DFT results

| Crystal | Symmetry | System | Functional | Remark | Result | expt. |
|---|---|---|---|---|---|---|
| ordered Mg0.5Hg0.5Se | P-4m2 | - | DFT (PBEsol) | doubtful: two programs disagree under PBEsol | average lattice thermal conductivity at 300 K 1.820 W/mK; lattice thermal conductivity perpendicular to the c axis at 300 K 2.050 W/mK; phonon thermal conductivity along the c-axis at 300 K 1.360 W/mK; mean phonon thermal conductivity κph at 300 K, excluding phonon-isotope scattering 1.840 W/mK | - |
| zinc blende cadmium sulfide | F-43m | - | DFT (r2SCAN) | - | average lattice thermal conductivity at 300 K 15.93 W/mK; mean phonon thermal conductivity κph at 300 K, excluding phonon-isotope scattering 16.81 W/mK | CdS (P63mc): thermal conductivity 20 W/(m K) (300 K, approximate) |
| Zn4Se3Te | Pmm2 | - | PET-OMat-S (machine-learned potential) | - | average lattice thermal conductivity at 300 K 9.653 W/mK; mean phonon thermal conductivity κph at 300 K, excluding phonon-isotope scattering 9.998 W/mK | - |
| BGa3N4 | P-43m | - | PET-OMAD-S (machine-learned potential) | - | average lattice thermal conductivity at 300 K 73.14 W/mK; mean phonon thermal conductivity κph at 300 K, excluding phonon-isotope scattering 82.15 W/mK | - |
| Al2N3Sc | P3m1 | under 8 GPa | PET-MAD-S 1.6+D3(BJ) (machine-learned potential) | - | average lattice thermal conductivity at 300 K 93.80 W/mK; lattice thermal conductivity perpendicular to the c axis at 300 K 118.8 W/mK; phonon thermal conductivity along the c-axis at 300 K 43.73 W/mK; mean phonon thermal conductivity κph at 300 K, excluding phonon-isotope scattering 93.88 W/mK | - |
| ordered AlP0.2Sb0.8 | I-4 | biaxial ε∥ = +2.4%, (001) plane | PET-OMAD-S (machine-learned potential) | - | average lattice thermal conductivity at 300 K 20.65 W/mK; lattice thermal conductivity perpendicular to the c axis at 300 K 21.57 W/mK; phonon thermal conductivity along the c-axis at 300 K 18.83 W/mK; mean phonon thermal conductivity κph at 300 K, excluding phonon-isotope scattering 20.94 W/mK | - |
| MgO3Zn2 | I4/mmm | biaxial ε∥ = -0.8%, (001) plane | DFT (r2SCAN) | - | average lattice thermal conductivity at 300 K 15.05 W/mK; lattice thermal conductivity perpendicular to the c axis at 300 K 17.05 W/mK; mean phonon thermal conductivity κph at 300 K, excluding phonon-isotope scattering 15.31 W/mK | - |
| Al3AsSb2 | I-4m2 | +3% uniaxial strain along [001] | PET-OMat-S+D3(BJ) (machine-learned potential) | - | average lattice thermal conductivity at 300 K 28.23 W/mK; lattice thermal conductivity perpendicular to the c axis at 300 K 30.56 W/mK; mean phonon thermal conductivity κph at 300 K, excluding phonon-isotope scattering 28.70 W/mK | - |
| AlGa2P3 | I-4m2 | - | PET-OMat-S (machine-learned potential) | - | average lattice thermal conductivity at 300 K 41.14 W/mK; lattice thermal conductivity perpendicular to the c axis at 300 K 44.89 W/mK; mean phonon thermal conductivity κph at 300 K, excluding phonon-isotope scattering 42.30 W/mK | - |
| AlGaP2 | P-4m2 | 4 + 4 superlattice | DFT (r2SCAN) | - | average lattice thermal conductivity at 300 K 45.37 W/mK; lattice thermal conductivity perpendicular to the c axis at 300 K 53.77 W/mK; mean phonon thermal conductivity κph at 300 K, excluding phonon-isotope scattering 46.85 W/mK | - |
| ordered In0.5Ga0.5N | P3m1 | under 1.5 GPa | PET-OMAD-S (machine-learned potential) | - | average lattice thermal conductivity at 300 K 74.80 W/mK; lattice thermal conductivity perpendicular to the c axis at 300 K 79.08 W/mK; phonon thermal conductivity along the c-axis at 300 K 66.24 W/mK; mean phonon thermal conductivity κph at 300 K, excluding phonon-isotope scattering 78.27 W/mK | - |
| ordered MgS0.25Se0.75 | Pm-3m | uniaxial strain ε = -0.8% along [110] | DFT (r2SCAN) | doubtful: the k-mesh, or the interpolation on it, may be too coarse | average lattice thermal conductivity at 300 K 7.454 W/mK; mean phonon thermal conductivity κph at 300 K, excluding phonon-isotope scattering 7.547 W/mK | - |
| ordered Mg0.75Zn0.25O | P3m1 | biaxial ε∥ = +0.75%, (0001) plane | DFT (r2SCAN) | - | average lattice thermal conductivity at 300 K 40.60 W/mK; lattice thermal conductivity perpendicular to the c axis at 300 K 50.24 W/mK; phonon thermal conductivity along the c-axis at 300 K 21.34 W/mK; mean phonon thermal conductivity κph at 300 K, excluding phonon-isotope scattering 44.04 W/mK | - |
| Ge3Pb2 | R3m | - | DFT (r2SCAN) | metallic, and in good metals electrons carry most of the heat; the lattice part leaves out scattering by electrons, so may be too high | average lattice thermal conductivity at 300 K 8.031 W/mK; lattice thermal conductivity perpendicular to the c axis at 300 K 9.230 W/mK; mean phonon thermal conductivity κph at 300 K, excluding phonon-isotope scattering 8.213 W/mK | - |
| AgCuCdSnSe4 | I-4 | - | DFT (PBEsol) | doubtful | average lattice thermal conductivity at 300 K 1.979 W/mK; lattice thermal conductivity perpendicular to the c axis at 300 K 2.072 W/mK; phonon thermal conductivity along the c-axis at 300 K 1.794 W/mK; mean phonon thermal conductivity κph at 300 K, excluding phonon-isotope scattering 1.989 W/mK | - |
| HgZn3S4 | P-43m | - | PET-OMat-S (machine-learned potential) | - | average lattice thermal conductivity at 300 K 4.460 W/mK; mean phonon thermal conductivity κph at 300 K, excluding phonon-isotope scattering 4.593 W/mK | - |
| potassium tetrachloropalladate(II) | P4/mmm | - | PET-MAD-S 1.6+D3(BJ) (machine-learned potential) | - | average lattice thermal conductivity at 300 K 1.001 W/mK; lattice thermal conductivity perpendicular to the c axis at 300 K 1.002 W/mK; phonon thermal conductivity along the c-axis at 300 K 1.000 W/mK; mean phonon thermal conductivity κph at 300 K, excluding phonon-isotope scattering 1.009 W/mK | - |
| AlCNSi | P3m1 | biaxial ε∥ = +3%, (11-20) plane | PET-OMAD-S+D3(BJ) (machine-learned potential) | - | average lattice thermal conductivity at 300 K 213.2 W/mK; lattice thermal conductivity perpendicular to the c axis at 300 K 239.5 W/mK; phonon thermal conductivity along the c-axis at 300 K 160.7 W/mK; mean phonon thermal conductivity κph at 300 K, excluding phonon-isotope scattering 219.3 W/mK | - |
| MgO8S2Sr | R-3 | - | DFT (r2SCAN) | doubtful: two programs disagree under PBEsol | average lattice thermal conductivity at 300 K 2.175 W/mK; lattice thermal conductivity perpendicular to the c axis at 300 K 2.472 W/mK; phonon thermal conductivity along the c-axis at 300 K 1.581 W/mK; mean phonon thermal conductivity κph at 300 K, excluding phonon-isotope scattering 2.183 W/mK | - |
| aluminum monoxycarbide | I-42d | uniaxial strain ε = +1% along [100] | PET-OMAD-S (machine-learned potential) | - | average lattice thermal conductivity at 300 K 40.09 W/mK; lattice thermal conductivity perpendicular to the c axis at 300 K 38.76 W/mK; phonon thermal conductivity along the c-axis at 300 K 42.73 W/mK; mean phonon thermal conductivity κph at 300 K, excluding phonon-isotope scattering 40.15 W/mK | - |
| ordered Cd0.5Zn0.5Te | R3m | - | DFT (PBEsol) | doubtful | average lattice thermal conductivity at 300 K 4.173 W/mK; phonon thermal conductivity along the c-axis at 300 K 3.577 W/mK; mean phonon thermal conductivity κph at 300 K, excluding phonon-isotope scattering 4.254 W/mK | Cd0.5Zn0.5Te (alloy, F-43m): thermal conductivity 2.473 W/(m K) (295 K, photopyroelectric diffusivity and effusivity) |
| chalcopyrite magnesium silicon phosphide | - | - | PET-OMAD-S (machine-learned potential) | - | average lattice thermal conductivity at 300 K 15.64 W/mK; lattice thermal conductivity perpendicular to the c axis at 300 K 16.04 W/mK; phonon thermal conductivity along the c-axis at 300 K 14.86 W/mK; mean phonon thermal conductivity κph at 300 K, excluding phonon-isotope scattering 15.92 W/mK | - |
| zinc-blende GaSb | F-43m | - | DFT (r2SCAN) | - | average lattice thermal conductivity at 300 K 38.19 W/mK; mean phonon thermal conductivity κph at 300 K, excluding phonon-isotope scattering 39.20 W/mK | thermal conductivity 0.35 W/(cm K), or 35 W/(m K) (zincblende, 300 K) |
| GaAs | P42/mnm | - | PET-OMAD-S (machine-learned potential) | - | average lattice thermal conductivity at 300 K 15.24 W/mK; lattice thermal conductivity perpendicular to the c axis at 300 K 13.36 W/mK; phonon thermal conductivity along the c-axis at 300 K 18.99 W/mK; mean phonon thermal conductivity κph at 300 K, excluding phonon-isotope scattering 15.43 W/mK | GaAs (F-43m): thermal conductivity 46 W/(m K) (typical value), thermal conductivity 0.45 W/(cm K) (n-type) |